DFT results

Zn₂CdOTe₂ (Cm) by MACE-MPA-0 (machine-learned potential) -> lowest ω_opt(Γ) (< 0 if imaginary) -41.41 cm⁻¹
GeSi₂ (P3m1), under biaxial strain of -0.8% in the (112̄0) plane by DFT-PBEsol (remark: without LO-TO splitting) -> ω_max(Γ) 492 cm⁻¹
SrGa2P2 (P63/mmc) by PET-OMAD-S (machine-learned potential) -> lowest ω_opt(Γ) (< 0 if imaginary) 50.48 cm⁻¹
AlGa₃O₆ (Cm), +0.8% strain applied along the [010] axis by DFT-PBE -> mean atomic volume 10.6 A^3/atom
ideal β-cristobalite GeO2 (Fd-3m) by DFT-r2SCAN -> formation energy -1.60 eV atom⁻¹; vs experimental value: GeO2 (phase not stated): formation enthalpy -580 kJ/mol (298 K)
TaCuBr2F (Pmmm) by DFT-PBEsol -> mean atomic volume 20.4 A^3/atom
Sc3Ga2Al3N8 (Pm) by MACE-MPA-0 (machine-learned potential) -> Voigt–Reuss–Hill shear modulus 68.40 GPa, VRH Young's modulus 178.4 GPa, Poisson's ratio (Voigt–Reuss–Hill average) 0.304, longitudinal wave speed c_L in a polycrystal 7.834 km/s, polycrystalline transverse sound velocity 4.157 km/s, elastic Debye temperature θ_D 600.0 K
lithium niobate-type FeTiO₃, +0.8% strain applied along the [0001] axis by DFT-PBE -> net magnetization 0.00 μB per atom
Mo₄Cr₂NbHf (P4/mmm), +2% strain applied along the [001] axis by PET-OMat-S (machine-learned potential) -> E(ε) − E(0) 4.534 meV atom⁻¹, uniaxial normal stress (compression negative) 4.600 GPa
epsilon-Ag2V4O11 (C2/m), -1.5% uniaxial strain along [001] by DFT-PBE (remark: doubtful) -> electron effective mass 1.38 m₀
D022-Ga₃Ti, lattice fixed to that of TiAl₃ by DFT-PBEsol -> computed bandgap energy 0.00 eV; vs experimental value: unstrained Ga3Ti (tetragonal, I4/mmm): band gap 0 eV (a metal, no gap)
VNbCSi (P4/mmm) by DFT-PBE -> formation energy 0.02 eV atom⁻¹
Al₂ScLaO₆ (R32), pressure: 7.5 GPa by PET-OMat-S (machine-learned potential) -> mean atomic volume 10.1 A^3/atom
ilmenite-type MnMgO₃ by DFT-PBEsol -> computed minimum direct energy gap 1.861 eV
SnHfO₄ (Cmmm), under biaxial strain of +3% in the (001) plane by DFT-r2SCAN -> computed minimum direct energy gap 2.535 eV
Al₂MnTe₄ (Fmm2), under biaxial strain of -2.4% in the (001) plane by DFT-r2SCAN -> net magnetization 0.00 μB per atom
LaYCuO4 (Aem2), -1.2% biaxial strain in the (010) plane by DFT-PBE -> largest La–ligand distance in the first coordination shell 2.861 Å, perpendicular strain ε_⊥ along the (010) normal 1.141 %
GaInS₂, nanosheet by DFT-r2SCAN -> computed bandgap energy 2.34 eV
CuRuTa₂ (P4mm) by DFT (LDA) -> computed bandgap energy 0.00 eV
Mg₄CdS₅ (R3m) by MACE-MPA-0 (machine-learned potential) -> bulk modulus 54 GPa
ZnMn₇O₁₂ (R3̄) by DFT-r2SCAN -> net magnetization 1.35 μB per atom
KRbCl₂ (P4/mmm), -0.8% strain applied along the [001] axis by DFT-PBE -> mean atomic volume 29.9 A^3/atom
bismuth antimonate (P2₁/c) by PBE+D3(BJ) -> harmonic mean of the directional hole effective masses 1.252 m₀
vacancy-ordered double perovskite rubidium hexabromostannate, under biaxial strain of -0.75% in the (001) plane by CHGNet 0.3.0+D3(BJ) (machine-learned potential) -> mean atomic volume 33.6 A^3/atom
C (Fd-3m) by DFT-HSE06 -> computed bandgap energy 5.49 eV; vs experimental value: band gap 5.4 eV (diamond, 298 K)
Sn3SiS8 (Immm) by DFT-PBE (remark: doubtful: the result may have an error that comes from the set-up or the analysis) -> mean first-shell distance ⟨R⟩ for the S site 2.479 Å
WCrN₂ (P3̄m1) by DFT-PBE (remark: doubtful) -> ρ 11.79 g/cm^3, average nearest-neighbour interatomic distance 2.094 Å, unit-cell edge length a 2.800 Å, cell parameter along the c axis 21.90 Å
Co₃Ta (R3̄m), +4.5% strain applied along the [0001] axis by DFT-PBE -> average transverse strain -0.935 %
Y3Ga2Al3N8 (Pm), on the lattice of In3Ga2Al3N8 by SCAN (remark: doubtful: the cell isn't fully relaxed) -> harmonic mean of the directional hole effective masses 2.969 m₀
Mo₃WS₈ (P6̄m2) by HSE06@PBE -> computed minimum direct energy gap 2.097 eV
TaCuS₃ (Pnma) by DFT-r2SCAN -> unit-cell edge length a 9.552 Å, cell parameter along the b axis 3.513 Å, cell parameter along the c axis 11.89 Å, ρ 5.673 g/cm^3, average nearest-neighbour interatomic distance 2.277 Å, shortest S nearest-neighbour distance 2.271 Å; vs experimental value: a = 9.49, b = 3.53, c = 11.82 Å (diffraction, on the paper's own axes)
NbV₂TiO₈ (Cmm2), -2% strain applied along the [001] axis by DFT-PBEsol -> N(E) within ~0.4 eV of E_F 0.393 states/eV per atom, spin polarization near E_F 77.29 %, maximum local spin moment 1.028 μB, E(ε) − E(0) 4.028 meV atom⁻¹, uniaxial normal stress (compression negative) -6.168 GPa